CaCuO2 (P4/mmm), +0.75% uniaxial deformation along [110]; HSE06 (remark: without LO-TO splitting); top zone-centre optical mode: 587 cm⁻¹; vs lab value: CaCuO2 (infinite-layer, P4/mmm): highest zone-centre phonon = 573 cm⁻¹ (film, 300 K, infrared reflectivity)
CsCl-type RuSi; r2SCAN; a-axis length: 2.912 angstrom; ρ: 8.684 g cm⁻³; ⟨dNN⟩: 2.522 angstrom; shortest distance between ruthenium and a neighbouring atom: 2.522 angstrom; vs lab value: a = 2.909 Å (CsCl type), density = 8.5 g/cm³ (β, B2)
CaCN2 (P63/mmc); PBEsol; Hill shear modulus: 19.04 GPa; VRH Young's modulus: 52.69 GPa; second-order elastic constant C11: 103.2 GPa; second-order elastic constant C12: 39.94 GPa; second-order elastic constant C13: 56.03 GPa
full-Heusler Ba2AuSb, +3% equibiaxial strain in (001); PBEsol; strain energy: 13.43 meV atom⁻¹; average in-plane normal stress (+ tensile, − compressive): 2.175 GPa
Ag2GeTe2O (Cmc21); r2SCAN; ΔHf: -0.45 eV per atom
Ni5PTe2 (I4/mmm); HISS; calculated energy gap: 0.00 eV
MgScNO (P4/mmm), uniaxial [001] strain of +2.4%, laterally clamped; r2SCAN; calculated minimum direct band gap: 1.276 eV
LiBiCl6 (P312); PBEsol (remark: doubtful); hole eff. mass (directional harmonic avg.): 1.950 m₀
RbHS (Cmcm), pressurized to 6 GPa; r2SCAN; calculated energy gap: 3.24 eV
SrH2PbO2BrCl (Cm), +3% uniaxial strain along [100]; r2SCAN; strain energy: 1.727 meV atom⁻¹; longitudinal stress in uniaxial tension (+) or compression (−): 0.963 GPa
TaNbPdNi (P4mm); PBEsol (remark: without LO-TO splitting); top zone-centre optical mode: 226 cm⁻¹
AgCuHgSnTe4 (I-4), at 6 GPa; PET-OMAD-S (machine-learned potential); volume: 28.3 A^3/atom
TiSi3C4 (Amm2); mBEEF; ΔHf: -0.22 eV per atom
MgCd3S2TeSe (Cm); PBEsol (remark: doubtful); static εr: 9.8
V4CoAg (P4/mmm), constrained to the Ti4CoAg lattice; r2SCAN; ⟨dNN⟩: 2.658 angstrom; average first-shell bond length around the V site: 2.816 angstrom
Sn2Si3Ge5 (R3m); PET-OMAD-S (machine-learned potential); bulk modulus B: 62 GPa
TiMoNiAl (F-43m); PET-OMat-S (machine-learned potential); aggregate compressional wave velocity VP: 5.771 km s⁻¹; aggregate shear-wave velocity VS: 2.767 km s⁻¹; θD from the mean sound velocity: 382.4 K
HfRu4VN6 (P3m1); LDA (remark: doubtful: it includes the strain energy of another functional's geometry); ΔHf: -0.35 eV per atom
NaYSeTe (I212121); SCAN+rVV10; calculated energy gap: 2.31 eV
Pb3SnO (Pm-3m); LDA; bulk modulus B: 68 GPa
Sr4GeSn (R-3m); r2SCAN; ΔHf: -0.68 eV per atom
V5Pd (Cmmm), pressurized to 1.5 GPa; rev-vdW-DF2; volume: 13.3 A^3/atom
beta-Bi2Pd; HSE06; volume: 24.7 A^3/atom; vs lab value: volume = 24.46 Å³/atom (diffraction)
Zr2Al (I4/mcm), on the lattice of Zr2Si; r2SCAN; ρλ along the c-axis: 9.378 10⁻¹⁶ Ω m²
GeSnSSe (Cm); r2SCAN (remark: doubtful: it relaxed to a cell whose proportions differ from the given one's by over 8%); hole eff. mass (directional harmonic avg.): 0.745 m₀; Hill shear modulus: 13.73 GPa; VRH Young's modulus: 33.88 GPa; Poisson's ratio (Voigt–Reuss–Hill average): 0.234; aggregate compressional wave velocity VP: 2.840 km s⁻¹
KCsAl2Si2 (P4mm); HSE12; calculated energy gap: 0.00 eV
La3YC8 (Immm); PBEsol; aggregate compressional wave velocity VP: 5.411 km s⁻¹; aggregate shear-wave velocity VS: 2.633 km s⁻¹; θD from the mean sound velocity: 351.3 K
Mg2Zn3SSe4 (R3m); PBEsol; hole eff. mass (directional harmonic avg.): 0.355 m₀; Hill shear modulus: 21.27 GPa; VRH Young's modulus: 56.92 GPa; second-order elastic constant C11: 93.48 GPa; second-order elastic constant C12: 41.93 GPa
TiMoPt6 (P4/mmm); PET-OMat-S (machine-learned potential); lowest q = 0 optical phonon frequency ν_opt (minus sign if imaginary): 76.59 cm⁻¹
VNbC2 (R-3m); r2SCAN; ΔHf: -0.60 eV per atom
GeSiO4 (Cmmm); r2SCAN; static εr: 11.7
LaHf2Ga2 (I4/mmm); HSEsol; average DOS within approximately ±0.2 eV of the Fermi level: 0.814 states/eV per atom